First-principles data

Calculations on Ga3NiRuCo [I4/mmm] with PBEsol yield a volume of 12 Å³ per atom. With SevenNet-0 (machine-learned potential), we obtain for GaCu2Zr [Fm-3m] a volume of 15 Å³ per atom. With PET-OMat-S (machine-learned potential), we obtain for InMgSr4Ba2 [P4mm] a volume of 48 Å³ per atom. Calculations on NiMg2S4 [Imma] with r²SCAN yield a volume of 19 Å³ per atom. With MACE-MPA-0 (machine-learned potential), we obtain for Rh7Si [Pmm2] a volume of 14 Å³ per atom. With PET-OMat-S (machine-learned potential), we obtain for Ag2CuAl4 [Imm2] a volume of 16 Å³ per atom. With PET-OMat-S (machine-learned potential), we obtain for Al6Ga2Co [P-62m] a volume of 16 Å³ per atom. With r²SCAN, we obtain for Heusler TaRu2Al [Fm-3m] a volume of 15 Å³ per atom. With SevenNet-l3i5 (machine-learned potential), we obtain for Ga2V4BC [Pm] a volume of 12 Å³ per atom. Calculations on CoPS [Pmn21] with PBEsol yield a volume of 13 Å³ per atom. With PET-MAD-S 1.6 (machine-learned potential), we obtain for NaKPH [P3m1] a volume of 23 Å³ per atom. Calculations on ordered In0.5Ga0.5As [I-42d] with r²SCAN yield a volume of 25 Å³ per atom. Calculations on Cd2MgSSe2 [Cmc2_1] with r²SCAN yield a volume of 27 Å³ per atom. With r²SCAN, we obtain for IrCa2O4 [Cmmm] a volume of 14 Å³ per atom. In the lab, IrCa2O4 (P-62m) shows a volume of 11.70 Å³/atom (diffraction). Calculations on ZnAg5P [P4/mmm] with HSE12s yield a volume of 18 Å³ per atom. With r²SCAN, we obtain for CsAsS3 [Immm] a volume of 32 Å³ per atom. Calculations on RhLaBN [P4/nmm] with PBEsol yield a volume of 14 Å³ per atom. Calculations on Sn4RuP4 [P1] with HSE06 yield a volume of 22 Å³ per atom. Calculations on Al9Ni2Co4 [R3] with MEAM (force field) yield a volume of 14 Å³ per atom. With PET-MAD-S 1.6 (machine-learned potential), we obtain for NbScB3 [Cmcm] a volume of 11 Å³ per atom. Calculations on MoAl2Cu3 [C2] with HSE06 yield a volume of 14 Å³ per atom. Calculations on InCo8 [I4/mmm] with r²SCAN yield a volume of 12 Å³ per atom. Calculations on InCu3Au4 [Fmmm] with SevenNet-l3i5 (machine-learned potential) (remark: doubtful: it relaxed to a cell whose proportions differ from the given one's by over 8%) yield a volume of 16 Å³ per atom. With HSE06, we obtain for Sc3YO6 [Pmn2_1] a volume of 11 Å³ per atom. Calculations on AlNi7 [I4/mmm] with PBEsol yield a volume of 11 Å³ per atom. Calculations on Ta3Sc3CdMg2 [Fmm2] with PBEsol yield a volume of 20 Å³ per atom. Calculations on Al2PtCo [P2_1] with r²SCAN yield a volume of 13 Å³ per atom. Calculations on In2Nb3Hf [P1] with PBEsol (remark: doubtful: it relaxed to a cell whose proportions differ from the given one's by over 8%) yield a volume of 19 Å³ per atom. Calculations on ordered SrS0.25Te0.125Se0.625 [Immm] with r²SCAN yield a volume of 31 Å³ per atom. Calculations on Sn5GaFe8Ge2 [I4/mmm] with r²SCAN yield a volume of 14 Å³ per atom. Calculations on Ga2Sc4O [I4/mmm] with PBEsol yield a volume of 18 Å³ per atom. With PET-MAD-S 1.6 (machine-learned potential), we obtain for AlRu4Ta2Ti [P4/mmm] a volume of 15 Å³ per atom.